HSE06@PBE run on BaPt2Se3 (No. 92), fixed BaPt2S3 cell finished: theoretical Eg^dir = 2.081 eV
LDA (VWN) run on tausonite (strontium titanate), shear strain of +0.75% between the [110] and [001] directions finished: theoretical Eg^dir = 2.103 eV [lab value: unstrained SrTiO3 (cubic perovskite, Pm-3m): smallest direct gap 3.75 eV]
HSE06@PBE run on ordered In0.25Ga0.25Al0.5Sb (No. 115) finished: theoretical Eg^dir = 0.920 eV
PBE0 run on cubic perovskite potassium tantalate finished: theoretical Eg^dir = 4.821 eV [lab value: smallest direct gap 4.35 eV (single crystal, spectroscopic ellipsometry)]
GW (G0W0@PBE) run on CuAu-ordered Ga0.5Al0.5N, shear strain of +3% between the [110] and [001] directions finished: theoretical Eg^dir = 4.000 eV
LDA run on BiCl3 (bismuth chloride), nanosheet, fixed YCl3 cell finished: theoretical Eg^dir = 3.371 eV
HSEsol run on La2ScTaO7 (No. 65) finished: theoretical Eg^dir = 4.175 eV
r²SCAN run on InScO3 (No. 10) finished: theoretical Eg^dir = 1.957 eV
HSE06@PBE run on HAlSe2 (Pnma) finished: theoretical Eg^dir = 3.033 eV
HSE06+D3(BJ)-ATM run on K6Si2O7 (P21/c) finished: theoretical Eg^dir = 5.254 eV
GLLB-SC run on MgPb2S2Se (No. 44), (100)-plane biaxial strain: +1.5% finished: theoretical Eg^dir = 1.961 eV
HSE06@PBE run on 14H-silicon carbide, (10-10)-plane biaxial strain: +1.5% finished: theoretical Eg^dir = 3.913 eV [lab value: unstrained SiC (3C, F-43m): smallest direct gap 6.0 eV (298 K)]